Simulation summary

IrAu3 in I4/mmm, on the lattice of IrPt3 by SOGGA => ρλ perpendicular to the c-axis 7.681 10⁻¹⁶ Ω m², c-axis resistivity–mean free path product 9.715 10⁻¹⁶ Ω m²
In2Te in R-3m, at 6 GPa by r²SCAN => ΔV/V -13.86 %
LT-PtTiGe, +1.5% uniaxial strain along [110] by r2SCAN+D3(BJ)-ATM => static k value 22.4
beta′-MoO₃, -1% biaxial strain in the (001) plane by r²SCAN (remark: without LO-TO splitting) => top zone-centre optical mode 1029 1/cm; vs experimental value: unstrained MoO3 (orthorhombic alpha, Pnma): highest zone-centre phonon = 996 cm⁻¹ (300 K, micro-Raman)
chalcopyrite ZnSiN₂ by GGA-PBEsol => m_e* 0.35 m_e
CaF2 in Fm-3m by evGW@r2SCAN => computed band gap E_g 12.06 eV; vs experimental value: band gap = 12.0 eV (fluorite)
ZnFe₃ in R3̄m by GGA-PBEsol => net spin moment 1.71 μ_B/atom
Al₂BP₂As in P3m1, +1% biaxial strain in the (0001) plane, other dimensions held by HSE => computed band gap E_g 1.83 eV
Y₂Se₂Te in Immm by RS-DDH => computed band gap E_g 2.35 eV
PbSnSi in P3̄m1 by DFT-LDA => cell volume per atom 30.9 Å³/atom
MoNi2Al in P4/mmm, +3% shear strain between [110] and [001] by HSE (remark: without LO-TO splitting) => top zone-centre optical mode 341 1/cm
Lu2ZrO5 in C2/c by GGA-PBEsol (remark: doubtful) => hole effective mass (harmonic mean over directions) 2.106 m_e
CoCu2Sn2 in P-6m2 by HSE => lowest zone-center optical phonon frequency (negative if imaginary) 105.4 1/cm
K4Se3S in P3m1 by GGA-PBEsol => θ_D from the mean sound velocity 192.0 K
Pb₇Si₃ in R3m by GGA-PBEsol => computed band gap E_g 0.00 eV
SnPbNa₂Cl₆ in R3, -2% uniaxial strain along [0001] by AM05 => strain energy 0.642 meV/atom, uniaxial stress (+ tensile, − compressive) -0.285 GPa
ThNa₂P₂ in P3̄m1 by PET-OMat-S+D3(BJ) (machine-learned potential) => cell volume per atom 23.7 Å³/atom
IrNbTa₂ in P4/mmm by r²SCAN => ΔE_f -0.41 eV atom⁻¹
SnSrK₂Te₄ in I4̄2m by PET-MAD-S 1.6 (machine-learned potential) => Voigt–Reuss–Hill shear modulus 4.98 GPa, Young's modulus (Voigt–Reuss–Hill average) 13.59 GPa, elastic stiffness coefficient c11 28.60 GPa, elastic stiffness coefficient c12 5.28 GPa, elastic stiffness coefficient c13 10.83 GPa, elastic stiffness coefficient c33 46.12 GPa
CaCdAl8O14 in C2, +0.75% uniaxial strain along [010] by GGA-PBEsol => strain energy 0.309 meV/atom, uniaxial stress (+ tensile, − compressive) 1.110 GPa
SnWS₄ in P6̄m2 by r2SCAN0 => computed E_g^dir 2.322 eV
PtAg2 in Cmcm by GGA-PBEsol => DOS within ~0.2 eV of E_F 0.307 states/eV per atom, direction-averaged Drude plasma frequency 5.339 eV, directionally averaged resistivity–mean free path product 14.50 10⁻¹⁶ Ω m²
Nb₄AsP₃ in C2, -1.5% biaxial strain in the (001) plane by r²SCAN => lowest zone-center optical phonon frequency (negative if imaginary) 150.9 1/cm
Sn₃Ge₃SeSTe₄ in Cm by GGA-PBEsol => bulk modulus B_0 40 GPa
Rb₂TeBr₃Cl₃ in Cm by r²SCAN => one-third of the trace of the high-frequency dielectric tensor 3.433, polarization-averaged long-wavelength refractive index 1.853
Ga₂BaSe₂Te₂ in Cccm by GGA-PBEsol => m_e* 0.31 m_e
GaAlZn₂Ag₂S₆ in P1 by r2SCAN+D4 => computed E_g^dir 1.637 eV
Sn₂GaCuBa in I4mm, on the lattice of BaPtGaSn2 by HISS => DOS within ~0.2 eV of E_F 0.289 states/eV per atom
Ga₂NP in P3m1 by GGA-PBEsol (remark: doubtful) => ρ_ab (phonon-limited, 300 K) 48.21 μΩ cm, c-axis resistivity due to electron-phonon scattering at 300 K 66.74 μΩ cm, electron-phonon coupling constant λ 0.194, conduction-electron mean free path at 300 K 21.01 nm
V₂Te in P4/nmm by rVV10 => DOS within ~0.4 eV of E_F 0.869 states/eV per atom, maximum zone-centre vibrational frequency of the computational cell 298.9 1/cm
YZrSn in P4/nmm, on the lattice of YZrBi by DFT-LDA => computed band gap E_g 0.00 eV
Ga₄InSb₃As₂ in R3m by PET-OMAD-S (machine-learned potential) => lowest zone-center optical phonon frequency (negative if imaginary) 28.47 1/cm